First-principles data

With HSE03, we obtain for hexagonal CaPRh (P6₃/mmc, hexagonal) a calculated bandgap of 0.00 eV.
With HSE06, we obtain for trigonal Cd₃S₃SeZn (P3m1, trigonal) a calculated bandgap of 1.80 eV.
With HSEsol, we obtain for rhombohedral In₃Sc₃Se₈Ti (R-3m, rhombohedral) a calculated bandgap of 0.00 eV.
With PBEsol, we obtain for anti-Ruddlesden–Popper As₂Ca₄O (at the lattice parameters of Ca₄P₂O) a calculated bandgap of 0.97 eV.
With r²SCAN+D3(BJ), we obtain for orthorhombic H₂IRb (Pmmn, orthorhombic) (at the lattice parameters of CsH₂I) a calculated bandgap of 4.85 eV.
With r2SCAN, we obtain for orthorhombic Hg₂SeTe₂Zn (Imm2, orthorhombic) (under an applied pressure of 3 GPa) (remark: doubtful: the gap is so narrow that the bands may be crossed or inverted) a calculated bandgap of 0.06 eV.
With HSE06, we obtain for TaSi (Pnma) (-0.5% uniaxial strain along [001]) a calculated bandgap of 0.00 eV.
Calculations on tetragonal Al₃Ti (I4/mmm, tetragonal) (at the lattice parameters of CrAl₃) with HISS yield a calculated bandgap of 0.00 eV. In experiments on unstrained Al3Ti (phase not stated), the band gap is 0 eV (metallic, no gap).
With HSE06, we obtain for antiperovskite Ca₃OSn (+1.5% isotropic strain within the (110) plane) a calculated bandgap of 0.37 eV.
With GLLB-SC, we obtain for cubic AsB (strained +3.6% in shear between [110] and [001]) a calculated bandgap of 1.48 eV. In experiments on unstrained AsB (cubic (zinc blende), F-43m), the band gap is 1.82 eV (single crystal, 300 K, UV-visible absorption).
With r²SCANh+SOC, we obtain for rhombohedral Ba₄BrHN₂ (R-3m, rhombohedral) ((0001)-plane biaxial strain: +1.5%, cell clamped out of plane) a calculated bandgap of 1.96 eV.
With LDA, we obtain for CBiO3 (R-3m) a calculated bandgap of 1.54 eV.
Calculations on tetragonal AlPPt₅ (P4/mmm, tetragonal) with HSEsol yield a calculated bandgap of 0.00 eV.
With optB88-vdW, we obtain for LuRh2PtB (P4/mmm) a calculated bandgap of 0.00 eV.
Calculations on tetragonal Al₃As₅In₂ (I-4m2, tetragonal) with HSE06 yield a calculated bandgap of 1.73 eV.
Calculations on orthorhombic AlBN₂ (Pmc2₁, orthorhombic) (+1% isotropic strain within the (001) plane) with LDA yield a calculated bandgap of 4.01 eV.
With PBEsol+DMFT, we obtain for cubic CdNiPbRh (F-43m, cubic) a calculated bandgap of 0.00 eV.
With HSE06, we obtain for trigonal Co₂LaMgP₂ (P-3m1, trigonal) a calculated bandgap of 0.00 eV.
With HSE06, we obtain for Sc6CuAuIn4 (I4/mmm) a calculated bandgap of 0.00 eV.
Calculations on PbHg2ZnTe4 (Pmm2) with rVV10 (remark: doubtful: the gap is so narrow that the bands may be crossed or inverted) yield a calculated bandgap of 0.04 eV.
With HSE06, we obtain for monoclinic Mg₄NbOS₄ (Cm, monoclinic) a calculated bandgap of 0.00 eV.
Calculations on orthorhombic AlRhTa (Imma, orthorhombic) with HSE06 yield a calculated bandgap of 0.00 eV.
With HISS, we obtain for monoclinic HfSe₃ (P2₁/m, monoclinic) (+0.75% strain applied along the [010] axis) a calculated bandgap of 1.33 eV. Experimentally, unstrained HfSe3 (ZrSe3 type, P21/m) has an optical gap of 1.02 eV (diffuse reflectance spectroscopy).
Calculations on orthorhombic HfTi₄Zr (Immm, orthorhombic) with HSE12s yield a calculated bandgap of 0.00 eV.